{"formula": "intermetallic Ta5Au3", "sg": "P4/mmm", "xc": "GGA-PBEsol", "bulk modulus B [GPa]": 216}
{"formula": "Cs5HF4", "sg": "C2/m", "xc": "PET-MAD-S 1.6 (machine-learned potential)", "wavenumber of the lowest-lying optical phonon at the Brillouin zone centre (negative if imaginary) [cm⁻¹]": 42.02}
{"formula": "Pb4SSe2Te", "sg": "P2/m", "xc": "r²SCAN", "ΔEf [eV per atom]": -0.61}
{"formula": "CaH2S2", "sg": "P-3m1", "case": "on the lattice of SrH2S2", "xc": "revPBE0", "calculated smallest direct gap [eV]": 5.591}
{"formula": "AlGa4BAs6", "sg": "P3m1", "case": "+2% biaxial strain in the (11-20) plane, other dimensions held", "xc": "vdW-DF2", "E_strained − E_unstrained [meV per atom]": 7.332, "average in-plane stress (tensile positive) [GPa]": 2.328}
{"formula": "WOCl2", "sg": "C2/m", "case": "at 6 GPa", "xc": "HSE", "DOS within ~0.2 eV of EF [states/eV per atom]": 0.174}
{"formula": "Ni12AlSb3", "sg": "P4/mmm", "case": "on the lattice of Ni12AlAs3", "xc": "vdW-DF-C09", "DOS within ~0.4 eV of EF [states/eV per atom]": 0.608}
{"formula": "Mo3SSe5", "sg": "Cm", "xc": "PBEsol+DMFT", "largest screened d-shell local moment in the paramagnetic phase [Bohr magnetons]": 0.078, "largest equal-time local magnetic moment of any d shell [Bohr magnetons]": 1.754}
{"formula": "ordered Hf0.5Zr0.5N", "sg": "P-6m2", "case": "started as P3m1", "xc": "GGA-PBEsol", "atomic volume [Å3/atom]": 11.6}
{"formula": "AgCN", "sg": "R3m", "case": "+1% biaxial strain in the (11-20) plane", "xc": "DFT-LDA", "remark": "doubtful: it relaxed to a cell whose proportions differ from the given one's by over 8%", "hole effective mass (harmonic mean over directions) [m_0]": 1.185, "E_strained − E_unstrained [meV per atom]": 2.573, "average in-plane stress (tensile positive) [GPa]": 2.621}
{"formula": "B3 AlAs", "case": "-1% biaxial strain in the (001) plane", "xc": "AM05", "E_strained − E_unstrained [meV per atom]": 1.623, "average in-plane stress (tensile positive) [GPa]": -1.119}
{"formula": "TiAlN2 (titanium aluminum nitride)", "sg": "R-3m", "xc": "SCAN", "DOS within ~0.2 eV of EF [states/eV per atom]": 0.324, "mean magnitude of the group velocity on the Fermi surface [10⁵ m/s]": 5.066}
{"formula": "BiTlSeTe", "sg": "P-6m2", "xc": "PET-OMat-S (machine-learned potential)", "bulk modulus B [GPa]": 31}
{"formula": "intermetallic FeIr8", "sg": "I4/mmm", "case": "+2% biaxial strain in the (001) plane", "xc": "HSE", "calculated band gap Eg [eV]": 0.00}
{"formula": "In2ScN3", "sg": "P3m1", "xc": "PET-OMat-S (machine-learned potential)", "atomic volume [Å3/atom]": 15.6}
{"formula": "intermetallic In4AgAl3", "sg": "P4/mmm", "xc": "r²SCAN+SOC", "atomic volume [Å3/atom]": 20.9}
{"formula": "PdO2F2", "sg": "P-1", "case": "at 0.5 GPa", "xc": "r²SCAN+D3(BJ)", "atomic volume [Å3/atom]": 12.2}
{"formula": "Sc3Ni2Ag3", "sg": "P-62m", "xc": "DFT-LDA", "calculated band gap Eg [eV]": 0.00}
{"formula": "Mn2GeCl6", "sg": "C2/m", "case": "spins up-up-down-down", "xc": "CAM-B3LYP", "largest on-site spin moment [Bohr magnetons]": 4.528}
{"formula": "C18H10Cl2O2S2", "sg": "P-1", "case": "at 4 GPa", "xc": "rMGGAC", "calculated smallest direct gap [eV]": 1.442, "measured": "C18H10Cl2O2S2 (P-1) at ambient pressure: optical gap 2.08 eV (295 K, optical spectroscopy)"}
{"formula": "MnRhTe (manganese rhodium telluride)", "sg": "F-43m", "xc": "PBEsol+SOC", "DOS within ~0.2 eV of EF [states/eV per atom]": 0.423, "largest on-site spin moment [Bohr magnetons]": 3.725, "magnitude of the largest atomic orbital magnetic moment [Bohr magnetons]": 0.035}
{"formula": "ordered Ba1.5Ca0.5LaN2", "sg": "Pm", "case": "at 3 GPa", "xc": "GGA-PBEsol", "atomic volume [Å3/atom]": 23.0}
{"formula": "GePb3", "sg": "Pmmn", "xc": "r²SCAN", "ΔEf [eV per atom]": 0.21}
{"formula": "intermetallic YZnSn", "sg": "P63/mmc", "case": "-0.5% biaxial strain in the (0001) plane", "xc": "MACE-MPA-0 (machine-learned potential)", "E_strained − E_unstrained [meV per atom]": 0.321, "average in-plane stress (tensile positive) [GPa]": -0.449}
{"formula": "Na2FeC5N6H4O3", "sg": "Pnnm", "xc": "GGA-PBEsol", "effective mass of electrons [m_0]": 9.14}
{"formula": "Ga2CuRh2MnTi2", "sg": "P-4m2", "xc": "GGA-PBEsol", "C33 [GPa]": 266.3, "C44 [GPa]": 110.0, "ν (Hill average)": 0.312, "polycrystalline longitudinal sound velocity [km s⁻¹]": 5.987, "aggregate shear-wave velocity VS [km s⁻¹]": 3.129, "Debye temperature from elastic wave velocities [K]": 440.4}
{"formula": "NaAg2TlSe2 (sodium silver thallium selenide)", "sg": "P-3m1", "xc": "r²SCAN", "calculated smallest direct gap [eV]": 0.255}
{"formula": "C14N2H6SeS", "sg": "P1", "case": "at 3 GPa", "xc": "rVV10", "atomic volume [Å3/atom]": 9.9}
{"formula": "Sr2In6Pb", "sg": "P-3m1", "xc": "HSE", "DOS within ~0.2 eV of EF [states/eV per atom]": 0.403}
{"formula": "BaCr2O5 (barium chromium oxide)", "sg": "Pmmn", "xc": "r²SCAN+rVV10", "calculated smallest direct gap [eV]": 1.008}
{"formula": "Ca3TeO6", "sg": "R-3", "xc": "MACE-MPA-0 (machine-learned potential)", "wavenumber of the lowest-lying optical phonon at the Brillouin zone centre (negative if imaginary) [cm⁻¹]": 142.1}
{"formula": "In5Te6 (indium telluride)", "sg": "C2/m", "case": "-3% biaxial strain in the (010) plane", "xc": "HSE", "atomic volume [Å3/atom]": 29.9}